Simulation summary

Formula; Space group; System; Method; Remark; Mean atomic volume [Å³/atom]; experiment
monoclinic PtSr2TeO6; C2/m; -; r2SCAN; -; 16.1; -
orthorhombic Ni8As6BiSb; Fmm2; -1.5% uniaxial strain along [001]; PBE; -; 15.6; -
tetragonal Cd5S2SeTe2; I-4m2; -2.4% uniaxial strain along [001]; AM05; -; 29.4; -
orthorhombic HgCd2F6; Immm; -; LDA; -; 12.8; -
tetragonal PtCo6Mn; P4/mmm; +2% uniaxial strain along [110]; PET-OMat-S (machine-learned potential); -; 11.8; -
monoclinic H4CoO2BrCl; Cm; -; PBE; -; 14.3; -
cubic SnTiSr2O6; Fm-3m; +2% biaxial strain in the (001) plane; PBE; -; 13.4; -
NbTi2W3N6; P3m1; at 2.5 GPa; PBEsol; -; 9.8; -
CaI2; P63mc; -; PBE+D3(BJ); -; 39.5; -
Ga4N3P; Imm2; -; PBE+D4; -; 13.6; -
orthorhombic NiPdCoFe; Pmmm; -3% uniaxial strain along [100]; EAM (force field); -; 12.3; -
rhombohedral TiBaO3; R3m; -1% biaxial strain in the (0001) plane; PBEsol; -; 12.6; unstrained TiBaO3 (R3m): volume 12.84 Å³/atom (diffraction)
LuGe2TaO6; Fm-3m; -; MACE-MPA-0 (machine-learned potential); -; 14.0; -
monoclinic CoNa2Se2O8; C2/c; -; PBE+U; -; 14.2; -
tetragonal BiCuMg; P4/nmm; -; PBE+D4; doubtful: the cell isn't fully relaxed; 21.4; -
cubic perovskite PbKBr3; Pm-3m; -; PBE; -; 42.5; -
monoclinic WSnO5; Pm; at 10 GPa; PBEsol; -; 12.4; -
Ga7AlN8; Cm; -; PBEsol; -; 11.3; -
orthorhombic Mo2C; Pbcn; at 7.5 GPa; PBEsol; -; 11.9; -
TaMo3; Pm-3n; -; MACE-MPA-0 (machine-learned potential); -; 16.6; -
MoPt2Ni3Si6; P4mm; -; SevenNet-l3i5 (machine-learned potential); -; 13.2; -
tetragonal Hf2SrBaO6; P4/mmm; -; SevenNet-0 (machine-learned potential); -; 14.5; -
fcc Ni; -; -; r2SCAN; -; 10.5; volume 10.94 Å³/atom (293 K, diffraction)
monoclinic SnSi3CGe3; Cm; -; PET-OMat-S (machine-learned potential); -; 20.2; -
monoclinic NiPt3Ge2Si2; Pm; -; PET-OMat-S (machine-learned potential); -; 15.4; -
HAlSe2; Pnma; -; PBEsol; -; 19.3; -
monoclinic ZnCdMg6O8; C2/m; +2.25% uniaxial strain along [100]; PBE; -; 10.3; -
Ba2Sn2N3F3; Cm; -; PBE; -; 17.3; -
trigonal CdHgSe2; P3m1; at 1 GPa; PBE; -; 29.6; -
tetragonal Al4CuCo; P4/mmm; -; PBEsol; -; 15.1; -
alpha-cristobalite SiO2; P41212; +3% biaxial strain in the (110) plane; non-SCC DFTB (tight binding); -; 14.3; unstrained SiO2 (P41212): volume 14.27 Å³/atom (diffraction)
monoclinic GaInAs2; Cm; +1.6% uniaxial strain along [010]; PET-OMat-S+D3(BJ) (machine-learned potential); -; 25.8; -